| Formula | Space group | System | Functional | Remark | Result | experiment |
|---|---|---|---|---|---|---|
| Pd5AgSi | P4/mmm | - | DFT-r2SCAN | - | phonon contribution to the basal-plane electrical resistivity at 300 K 4.868 micro-ohm cm; c-axis electron-phonon resistivity at 300 K 8.090 micro-ohm cm; EPC constant λ 0.144; electronic mean free path at T = 300 K 24.63 nm | - |
| Ag1 Ca2 Cd1 | P4/mmm, #123 | in the unit cell of Ca2AgIn | DFT-PBEsol | - | phonon contribution to the basal-plane electrical resistivity at 300 K 12.67 micro-ohm cm; c-axis electron-phonon resistivity at 300 K 13.06 micro-ohm cm; EPC constant λ 0.358; electronic mean free path at T = 300 K 8.424 nm | - |
| Au1 Ba1 Mg1 | P4/nmm, #129 | - | DFT-r2SCAN | - | phonon contribution to the basal-plane electrical resistivity at 300 K 25.13 micro-ohm cm; EPC constant λ 0.451; electronic mean free path at T = 300 K 5.805 nm | - |
| ordered Ba0.5Sr0.25Ca0.25 | P4mm, #99 | - | DFT-r2SCAN | doubtful | phonon contribution to the basal-plane electrical resistivity at 300 K 73.94 micro-ohm cm; c-axis electron-phonon resistivity at 300 K 82.51 micro-ohm cm; EPC constant λ 0.199; electronic mean free path at T = 300 K 9.159 nm | - |
| As2 C2 Hf1 Ta3 | P3m1, #156 | - | DFT-r2SCAN | - | phonon contribution to the basal-plane electrical resistivity at 300 K 21.75 micro-ohm cm; c-axis electron-phonon resistivity at 300 K 19.70 micro-ohm cm; EPC constant λ 0.346; electronic mean free path at T = 300 K 9.337 nm | - |
| C1 N1 Nb1 Ta1 | R3m, #160 | - | DFT-PBEsol | - | phonon contribution to the basal-plane electrical resistivity at 300 K 16.96 micro-ohm cm; c-axis electron-phonon resistivity at 300 K 41.73 micro-ohm cm; EPC constant λ 0.760; electronic mean free path at T = 300 K 4.202 nm | - |
| Ta2 W3 Zr1 | P4/mmm, #123 | in the unit cell of ZrTa2Nb3 | DFT-PBEsol | - | phonon contribution to the basal-plane electrical resistivity at 300 K 13.47 micro-ohm cm; c-axis electron-phonon resistivity at 300 K 34.94 micro-ohm cm; EPC constant λ 0.626; electronic mean free path at T = 300 K 4.861 nm | - |
| ZnIr2Sn2 | P-3m1 | on the lattice of MgIr2Sn2 | DFT-r2SCAN | - | phonon contribution to the basal-plane electrical resistivity at 300 K 22.07 micro-ohm cm; c-axis electron-phonon resistivity at 300 K 43.25 micro-ohm cm; EPC constant λ 0.682; electronic mean free path at T = 300 K 5.595 nm | - |
| Cu2 Ga2 Sc1 Zr1 | P-6m2, #187 | in the unit cell of YZrCu2Ga2 | DFT-r2SCAN | - | phonon contribution to the basal-plane electrical resistivity at 300 K 74.07 micro-ohm cm; c-axis electron-phonon resistivity at 300 K 123.2 micro-ohm cm; EPC constant λ 0.767; electronic mean free path at T = 300 K 2.629 nm | - |
| Cd1 Sc1 Y1 | I4mm, #107 | - | DFT-PBEsol | doubtful | phonon contribution to the basal-plane electrical resistivity at 300 K 107.3 micro-ohm cm; c-axis electron-phonon resistivity at 300 K 260.4 micro-ohm cm; EPC constant λ 1.091; electronic mean free path at T = 300 K 1.234 nm | - |
| Hf6 N2 O1 | P-31m, #162 | - | DFT-r2SCAN | - | phonon contribution to the basal-plane electrical resistivity at 300 K 59.39 micro-ohm cm; c-axis electron-phonon resistivity at 300 K 29.53 micro-ohm cm; EPC constant λ 0.393; electronic mean free path at T = 300 K 4.652 nm | - |
| P1 Si1 | I4mm, #107 | in the unit cell of GeP | DFT-r2SCAN | - | phonon contribution to the basal-plane electrical resistivity at 300 K 7.682 micro-ohm cm; c-axis electron-phonon resistivity at 300 K 45.16 micro-ohm cm; EPC constant λ 0.528; electronic mean free path at T = 300 K 12.09 nm | - |
| Pd1 Pt3 Y2 Zn2 | P3m1, #156 | - | DFT-r2SCAN | - | phonon contribution to the basal-plane electrical resistivity at 300 K 13.42 micro-ohm cm; c-axis electron-phonon resistivity at 300 K 21.32 micro-ohm cm; EPC constant λ 0.249; electronic mean free path at T = 300 K 10.98 nm | - |
| S2 Sc3 | R-3m, #166 | - | DFT-r2SCAN | - | phonon contribution to the basal-plane electrical resistivity at 300 K 106.2 micro-ohm cm; c-axis electron-phonon resistivity at 300 K 66.52 micro-ohm cm; EPC constant λ 0.407; electronic mean free path at T = 300 K 2.772 nm | - |
| Cu1 La1 Sr2 | P4mm, #99 | - | DFT-r2SCAN | - | phonon contribution to the basal-plane electrical resistivity at 300 K 129.3 micro-ohm cm; c-axis electron-phonon resistivity at 300 K 111.4 micro-ohm cm; EPC constant λ 0.771; electronic mean free path at T = 300 K 2.083 nm | - |
| Au1 Pd1 | P-3m1, #164 | - | DFT-PBEsol | doubtful | phonon contribution to the basal-plane electrical resistivity at 300 K 8.432 micro-ohm cm | Au1 Pd1 (alloy, Fm-3m): resistivity = 23.53 μΩ cm (293 K, recommended value from a critical evaluation of measurements) |